Calculated properties

With hybrid DFT (HSE06), we obtain for cubic NaRa2O6Br (Fm-3m) (-0.5% biaxial strain in the (001) plane) a lowest optical phonon at the zone centre (negative if imaginary) of 90.80 cm⁻¹. Calculations on monoclinic Na2HfO3 (C2/c) with DFT (r2SCAN) yield a lowest optical phonon at the zone centre (negative if imaginary) of 97.90 cm⁻¹, a mean electronic relative permittivity of 2.818 and a long-wavelength refractive index (mean over directions) of 1.679. Calculations on triclinic SrK2SiS3Se (P1) with DFT-PBEsol yield a lowest optical phonon at the zone centre (negative if imaginary) of 67.28 cm⁻¹, a mean electronic relative permittivity of 4.443 and a long-wavelength refractive index (mean over directions) of 2.108. With DFT-PBEsol, we obtain for hexagonal Mn2Ge (P6_3/mmc) (+0.5% biaxial strain in the (0001) plane) a lowest optical phonon at the zone centre (negative if imaginary) of -28.09 cm⁻¹. With DFT (r2SCAN), we obtain for monoclinic SrLi2GeS2Se2 (C2) (+1% biaxial strain in the (001) plane) a lowest optical phonon at the zone centre (negative if imaginary) of 85.98 cm⁻¹, a mean electronic relative permittivity of 4.878 and a long-wavelength refractive index (mean over directions) of 2.209. With PET-OMat-S (machine-learned potential), we obtain for monoclinic K2AcSbS4 (P2/m) a lowest optical phonon at the zone centre (negative if imaginary) of -99.75 cm⁻¹. With rVV10, we obtain for Al4Se3S3 (Cm) (+1% uniaxial strain along [001]) a lowest optical phonon at the zone centre (negative if imaginary) of 51.43 cm⁻¹. Calculations on rhombohedral Hg3CdSe4 (R3m) with DFT (r2SCAN) yield a lowest optical phonon at the zone centre (negative if imaginary) of 18.32 cm⁻¹. With DFT-PBEsol, we obtain for Ra2ZnSeO6 (Fm-3m) a lowest optical phonon at the zone centre (negative if imaginary) of 86.29 cm⁻¹. With DFT (r2SCAN), we obtain for tetragonal Sc5Ni3 (P4/mmm) a lowest optical phonon at the zone centre (negative if imaginary) of 58.58 cm⁻¹. Calculations on hexagonal NaAlPH (P6_3mc) with DFT (r2SCAN) yield a lowest optical phonon at the zone centre (negative if imaginary) of 82.84 cm⁻¹. Calculations on cubic BaSr3O4 (Pm-3m) (+1% biaxial strain in the (001) plane) with DFT-PBEsol yield a lowest optical phonon at the zone centre (negative if imaginary) of 71.88 cm⁻¹. Calculations on stannite-type Cu2CdSnTe4 (+1.6% uniaxial strain along [001], other dimensions held) with MACE-MPA-0 (machine-learned potential) yield a lowest optical phonon at the zone centre (negative if imaginary) of 45.82 cm⁻¹. Calculations on tetragonal TaNi2Si3 (P-4m2) with HISS yield a lowest optical phonon at the zone centre (negative if imaginary) of 135.4 cm⁻¹. Calculations on dhcp Pd (P63/mmc) with DFT-PBEsol yield a lowest optical phonon at the zone centre (negative if imaginary) of 57.10 cm⁻¹. Calculations on rhombohedral InAl3N3As (R3m) (+1.5% biaxial strain in the (0001) plane) with MACE-MPA-0 (machine-learned potential) yield a lowest optical phonon at the zone centre (negative if imaginary) of 72.37 cm⁻¹. With DFT (r2SCAN), we obtain for monoclinic Ag2Ga2SeSTe2 (C2) (+0.5% biaxial strain in the (001) plane) a lowest optical phonon at the zone centre (negative if imaginary) of 25.82 cm⁻¹. Calculations on orthorhombic InGaB2As4 (Amm2) with DFT-PBEsol yield a lowest optical phonon at the zone centre (negative if imaginary) of 40.22 cm⁻¹. Calculations on Al3AsSb2 (P63mc) with DFT (r2SCAN) yield a lowest optical phonon at the zone centre (negative if imaginary) of 35.66 cm⁻¹, a mean lattice thermal conductivity at 300 K of 34.42 W/(m K), a lattice thermal conductivity across the c axis at 300 K of 39.01 W/(m K), a lattice thermal conductivity along the c axis at 300 K of 25.24 W/(m K) and a mean lattice thermal conductivity at 300 K with a single isotope of each element of 35.23 W/(m K). Calculations on tetragonal Rb2NaIrCl6 (I4/m) with hybrid DFT (HSE06) yield a lowest optical phonon at the zone centre (negative if imaginary) of 24.74 cm⁻¹. With r2SCAN+D3(BJ), we obtain for rhombohedral Cu2TiCl6 (R3) (on the lattice of Cu2SnCl6) a lowest optical phonon at the zone centre (negative if imaginary) of 59.64 cm⁻¹. With DFT-PBEsol, we obtain for TeO2 (Fdd2) (+3% biaxial strain in the (001) plane) a lowest optical phonon at the zone centre (negative if imaginary) of 132.1 cm⁻¹, a mean electronic relative permittivity of 5.078 and a long-wavelength refractive index (mean over directions) of 2.253. Measurements on unstrained TeO2 (P41212) find a refractive index of 2.26 (at 633 nm). Measurements on unstrained TeO2 (alpha, tetragonal paratellurite, P41212) find an electronic permittivity of 5.38 (single crystal, along c, 300 K, FT-IR reflectance). Calculations on tetragonal AgHg2InSe4 (I-42m) with DFT-PBEsol yield a lowest optical phonon at the zone centre (negative if imaginary) of 23.56 cm⁻¹. Calculations on In2SnS (I-42d) (+2.25% uniaxial strain along [110], other dimensions held) with PET-OMat-S (machine-learned potential) yield a lowest optical phonon at the zone centre (negative if imaginary) of 33.90 cm⁻¹.